Calculated properties

crystal, space group, expt., method, remark, volume [Å³ per atom]
InPt, No. 221, -, DFT (r2SCAN), -, 17.7
LiMg3Rh4Zn4, Cm, -, DFT (PBEsol), -, 14.1
Cd4MgO5, No. 87, -, DFT (r2SCAN), -, 12.5
Ni3CaSb2, No. 12, -, PET-OMat-S (machine-learned potential), -, 18.9
As2O3, C2, As2O3 (P21/c): volume = 15.41 Å³/atom (diffraction), HSE06+D3, -, 17.9
Mo3N2, No. 166, -, DFT (PBEsol), -, 11.0
Sn4Zn2HgCdSb8, No. 5, -, MACE-MPA-0 (machine-learned potential), -, 34.1
Ga5AlMn2, No. 21, -, DFT (PBEsol), -, 13.8
Bi2Ba5O2, No. 12, -, hybrid DFT (HSE06), -, 35.1
InPdRhY, No. 216, -, PET-OMat-S (machine-learned potential), -, 19.0
Cd4As5P3, No. 1, -, SevenNet-l3i5 (machine-learned potential), -, 27.3
GaZrHf3Si, No. 5, -, DFT (PBEsol), -, 18.8
W2Ca3BaO6F8, No. 1, -, PET-OMAD-S (machine-learned potential), -, 14.3
CaSrSiGeN2, No. 6, -, PET-OMat-S (machine-learned potential), -, 17.0
Mg3CaGe8O20, No. 6, -, rigid-ion Morse (force field), -, 10.6
wolframite-type scandium tantalate, -, -, DFT (r2SCAN), -, 11.7
Ta2Pt, I4/mcm, -, DFT (r2SCAN), -, 17.6
In2Al6As6BiSb, No. 8, -, PET-MAD-S 1.6 (machine-learned potential), -, 26.2
Zn2HgMgSe4, No. 121, -, hybrid DFT (HSE06), -, 25.4
1T-palladium diselenide, No. 164, PdSe2 (Pbca): volume = 21.20 Å³/atom (diffraction), DFT (PBEsol), -, 19.2
Re2Al, I4/mmm, -, DFT (PBEsol), doubtful: it relaxed to a cell whose proportions differ from the given one's by over 8%, 14.1
"Ag3O4 (silver(II,III) oxide)", No. 14, volume = 12.84 Å³/atom (diffraction), MACE-MPA-0 (machine-learned potential), -, 13.7
VRu3, P63/mmc, -, r2SCAN+SOC, -, 13.4
chalcopyrite-ordered Ga2AsSb, -, -, hybrid DFT (HSE06), -, 25.7